When tetragonal Co2Cu (#123) is calculated with GGA-PBE, the density of states within about 0.2 eV of the Fermi level is 1.461 states/eV per atom, the mean Fermi velocity is 2.372 10⁵ m/s, the spin polarisation near the Fermi level is -80.49 % and the largest spin moment on one atom is 1.769 μB.

We ran PET-OMAD-S (machine-learned potential) on CaCu5-type SrCu5 and found that its volume is 15.3 Å³/atom. Experiment gives SrCu5 (P6/mmm) a volume of 16.21 Å³/atom (diffraction).